DFT (PBEsol) gives TiWC (I41md) a V/N of 12.3 Å³/atom.

AM05 predicts that Cd₃STe₂ (Imm2) (-3% biaxial strain in the (001) plane) has a V/N of 30.1 Å³/atom.

DFT (PBEsol) predicts that the francium sodium gallium fluoride Fr₂NaGaF₆ (Fm3̄m) has a V/N of 17.0 Å³/atom.

PET-OMAD-S (machine-learned potential) gives the barium silver phosphide BaAg₂P₂ (I4/mmm) a V/N of 20.5 Å³/atom.

HSE06+D3 gives Li₂TeBr₆ (P3̄1m) a V/N of 28.5 Å³/atom.

rVV10 gives SiSe₂ (silicon(IV) selenide) (C2/c) (remark: doubtful: it relaxed to a cell whose proportions differ from the given one's by over 8%) a V/N of 28.2 Å³/atom. Experimentally, SiSe2 (Ibam) has a volume of 28.28 Å³/atom (diffraction).

r2SCAN+D3(BJ)-ATM predicts that CaTlO₆Cl (P312) has a V/N of 12.6 Å³/atom.

PET-OMat-S (machine-learned potential) gives the calcium tin antimonide CaSn₂Sb (P4/mmm) (-1.5% biaxial strain in the (001) plane) a V/N of 27.5 Å³/atom.

SevenNet-l3i5 (machine-learned potential) predicts that LaTaSbO (P4/nmm) has a V/N of 21.7 Å³/atom.

r2SCAN meta-GGA predicts that WPt5 (P-62m) (+2% uniaxial strain along [1-100]) has a V/N of 15.4 Å³/atom.

DFT (PBEsol) gives the lutetium scandium nitride LuSc₂N (R3̄m) a V/N of 18.3 Å³/atom.

r2SCAN meta-GGA gives Ga₂Al₂N₃As (P3m1) (+3% biaxial strain in the (0001) plane) a V/N of 13.8 Å³/atom.

HSEsol predicts that Ge₅SSe₃Te (R3m) (+1% biaxial strain in the (0001) plane) has a V/N of 22.7 Å³/atom.

PET-OMat-S+D3(BJ) (machine-learned potential) gives delafossite AgAlO2 (R-3m) (-0.5% biaxial strain in the (0001) plane) a V/N of 11.0 Å³/atom. Measurements on unstrained AgAlO2 (P63/mmc) find a volume of 11.09 Å³/atom (diffraction).

r2SCAN+SOC predicts that intermetallic Ta₂NbMo₂Rh (I4/mmm) has a V/N of 16.4 Å³/atom.

DFT (PBEsol) gives the scandium tantalum niobium oxide Sc₆TaNbO₂ (Fm3̄m) a V/N of 16.7 Å³/atom.

AM05 predicts that intermetallic YAuIn (P6̄2m) has a V/N of 22.2 Å³/atom. Experimentally, YAuIn (P-62m) has a volume of 22.24 Å³/atom (diffraction).

OFR2 predicts that intermetallic Zr₂AgIn (P4/mmm) has a V/N of 20.3 Å³/atom.

DFT (PBEsol) gives the rubidium potassium tungsten sulfide RbK₂WS₄ (I4̄2m) a V/N of 28.7 Å³/atom.

DFT (PBEsol) predicts that Ga₄PAsSb₂ (R3m) (at 3 GPa) has a V/N of 23.8 Å³/atom.

MACE-MPA-0 (machine-learned potential) predicts that Cd₆Zn₂SSe₇ (P3m1) (+1.5% biaxial strain in the (0001) plane) has a V/N of 28.6 Å³/atom.

r2SCAN meta-GGA gives the yttrium nickel gallium carbide YNi₂Ga₂C (P4/mmm) a V/N of 13.7 Å³/atom.

r2SCAN+SOC predicts that the indium gallium yttrium antimonide InGaY₄Sb₆ (Cm) has a V/N of 35.0 Å³/atom.

HISS+SOC gives TiMo₃Si₂C₆ (P3m1) (+0.75% uniaxial strain along [0001]) a V/N of 11.7 Å³/atom.